Simulation summary

crystal	space group	system	functional	result	observed
R-Nb₂O₅	-	-	HSE	computed lowest direct bandgap 4.44 eV	Nb2O5 (orthorhombic, Pbam): band gap = 3.5 eV
triclinic HfPdBi₂O₆	P1	-	r²SCAN+rVV10	computed lowest direct bandgap 1.91 eV	-
triclinic Rb₁₀MnGa₃Al₆O₂₄H₄	P1	-	HSE	computed lowest direct bandgap 1.62 eV; bandgap calculated with spin–orbit coupling (SOC) 1.60 eV	-
monoclinic FeK₄Te₃	P2₁/m	-	HSE	computed lowest direct bandgap 2.86 eV; mass per unit volume 2.97 g/cm³	-
orthorhombic ZrNiZnO₅	Pbam	-	r²SCAN+U	computed lowest direct bandgap 1.07 eV	-
trigonal ScNaTe₂	P3̄m1	-	HSE	computed lowest direct bandgap 2.08 eV; bandgap calculated with spin–orbit coupling (SOC) 1.09 eV	ScNaTe2 (R-3m): band gap = 1.2 eV (powder, optical absorption)
monoclinic BiMo₂O₁₀	P2₁/m	-	HSE	computed lowest direct bandgap 3.46 eV	-
monoclinic GaYTeO₆	Pc	-	r²SCAN	computed lowest direct bandgap 2.48 eV	-
triclinic Rb₄NaGeO₃N₂H₃	P1̄	-	B3LYP	computed lowest direct bandgap 3.20 eV; mass per unit volume 3.19 g/cm³	-
monoclinic AgAsSe₃	P2₁/c	-	r²SCAN+rVV10	computed lowest direct bandgap 0.71 eV	-
trigonal Ca₂Sb₂O₇	P3₁21	-	HSE	computed lowest direct bandgap 3.56 eV	-
rhombohedral IrNaO₂	R3̄m	-	r²SCANh	computed lowest direct bandgap 3.16 eV; mass per unit volume 9.36 g/cm³; signed distance to the hull of all other phases (positive above) 15 meV atom⁻¹	-
Be3CO	R-3	-	HSE	computed lowest direct bandgap 3.63 eV	-
Li3MgBiTe	R3m	-	HSE	computed lowest direct bandgap 1.84 eV	-
orthorhombic Ca₃C₃I₂	Cmcm	-	HSE	computed lowest direct bandgap 1.89 eV	-
cubic GeV₂S₄	Fd3̄m	-	HSE	computed lowest direct bandgap 0.33 eV	-
rhombohedral MgBa₂C₆O₆N₆	R3̄	-	HSE	computed lowest direct bandgap 5.69 eV	-
In3Te4Br	Cc	-	HSE	computed lowest direct bandgap 1.63 eV	-
MgB4O7	Pmn21	-	HSE	computed lowest direct bandgap 7.40 eV	-
Pb2ZrO4	P42/mbc	no spin	r²SCAN+rVV10	computed lowest direct bandgap 2.70 eV	-
monoclinic Fe₃BiO₆	Pc	-	r²SCAN+U+rVV10	computed lowest direct bandgap 2.16 eV	-
La3PdAlS7	P63	-	HSE	computed lowest direct bandgap 1.40 eV	-
monoclinic VSb₃S₆	P2₁/m	-	r²SCAN+rVV10	computed lowest direct bandgap 0.50 eV	-
monoclinic VAlCa₂O₆	Cc	-	r²SCANh	computed lowest direct bandgap 2.61 eV; mass per unit volume 4.09 g/cm³; signed distance to the hull of all other phases (positive above) 63 meV atom⁻¹	-
trigonal MoZnN₂	P3m1	-	r²SCAN	computed lowest direct bandgap 1.18 eV	-
tetragonal Cu₂SiO₄	P4/nmm	-	r²SCAN+U	computed lowest direct bandgap 2.24 eV	-
BaCa2O3	Pnma	-	r²SCAN	computed lowest direct bandgap 2.27 eV	-
rhombohedral NbGaO₃	R3̄	-	r²SCAN	computed lowest direct bandgap 1.87 eV	-
orthorhombic V₂O₃	Pbca	-	r²SCAN+U	computed lowest direct bandgap 0.90 eV	V2O3 (C2/c): band gap = 0.6 eV (at an unstated temperature)
orthorhombic Bi₂Sr₂O₇	Imma	-	HSE	computed lowest direct bandgap 1.79 eV	-
triclinic OsSb₂O₆	P1̄	-	HSE	computed lowest direct bandgap 1.73 eV	-
hexagonal CrFeSr₂O₅	P6₃/mmc	-	r²SCAN+U	computed lowest direct bandgap 1.63 eV	-